Calculated properties

* ordered InP0.5Sb0.5 (R3m, rhombohedral), at a pressure of 8 GPa: GGA-PBEsol atomic volume 26.4 Å3/atom
* Ga6AlN3As4 (R3m): PBE+D3(BJ) atomic volume 17.9 Å3/atom
* MnCoNi6 (P4/mmm), -3% uniaxial strain along [110]: GGA-PBEsol atomic volume 10.5 Å3/atom
* rock-salt yttrium monoselenide (Fm-3m, cubic): GGA-PBEsol atomic volume 23.0 Å3/atom [observed: volume = 23.19 Å³/atom (diffraction)]
* Cs2NaBiCl6 (P4/mmm), at 8 GPa: LDA atomic volume 24.8 Å3/atom [observed: Cs2NaBiCl6 (Fm-3m) at ambient pressure: volume = 31.87 Å³/atom (298 K, diffraction)]
* IrWO5 (Amm2), -0.8% biaxial strain in the (001) plane: GGA-PBE atomic volume 13.2 Å3/atom
* MgZn2O3 (Cm), +0.8% uniaxial strain along [100]: GGA-PBE atomic volume 12.4 Å3/atom
* CuNbO3 (Cmcm, orthorhombic): MACE-MPA-0 (machine-learned potential) atomic volume 11.6 Å3/atom [observed: CuNbO3 (C2/m): volume = 13.54 Å³/atom (diffraction)]
* ordered In0.25Ga0.5Al0.25As (P-4m2, tetragonal), uniaxially strained by -2.4% along [100]: PW91 atomic volume 24.7 Å3/atom
* MnCu2P (I4_1/amd, tetragonal): GGA-PBE atomic volume 12.5 Å3/atom
* ordered In0.5Ga0.5P (P3m1, trigonal): PBE+D3(BJ) atomic volume 23.0 Å3/atom
* beta-silicon nitride (P6_3/m, hexagonal), -0.75% isotropic strain within the (0001) plane: GGA-PBE atomic volume 10.5 Å3/atom [observed: unstrained Si3N4 (P63/m): volume = 10.39 Å³/atom (150 K, diffraction)]
* BiFeVO5 (P-1, triclinic): PBE+U atomic volume 14.7 Å3/atom
* W3ReO12 (Amm2, orthorhombic): GGA-PBE atomic volume 14.1 Å3/atom
* Li3N (P6/mmm), +1% biaxial strain in the (0001) plane: r²SCAN atomic volume 11.2 Å3/atom [observed: unstrained Li3N (P6/mmm): volume = 11.36 Å³/atom (diffraction)]
* Sn3SeO6 (P-1, triclinic), +1.6% isotropic strain within the (001) plane: rev-vdW-DF2 atomic volume 16.6 Å3/atom